C$_{4}$H$_{10}$S (space group P1, #1) | rVV10 | energy of formation: -0.21 eV per atom
Ir$_{3}$Fe$_{2}$ (space group C2/m, #12), spins parallel | DFT (LDA) | volume: 12.7 Å³ per atom
Zr3TaNb8 (space group R3m) | DFT (PBEsol) | density of states within about 0.4 eV of the Fermi level: 1.421 states/eV per atom
ordered In$_{0.5}$Al$_{0.5}$P$_{0.5}$Sb$_{0.5}$ (space group P2$_{1}$/m, #11), +2% biaxial strain in the (001) plane, other dimensions held | hybrid DFT (HSE06) | theoretical band gap: 0.00 eV
AlGa$_{2}$As$_{3}$ (space group C222, #21) | GAM | volume: 24.5 Å³ per atom
Zn$_{3}$Mn$_{2}$Hf (space group P4/mmm, #123) | PET-OMat-S (machine-learned potential) (remark: not the ground state) | volume: 15.2 Å³ per atom
Ag$_{2}$SbAsSe$_{4}$ (space group Imma, #74) | PET-MAD-S 1.6 (machine-learned potential) | volume: 22.7 Å³ per atom
cubic NbBaO$_{3}$, +1% biaxial strain in the (110) plane | PET-OMAD-S (machine-learned potential) | volume: 13.7 Å³ per atom [experiment: unstrained NbBaO3 (Pm-3m): volume = 13.18 Å³/atom (diffraction)]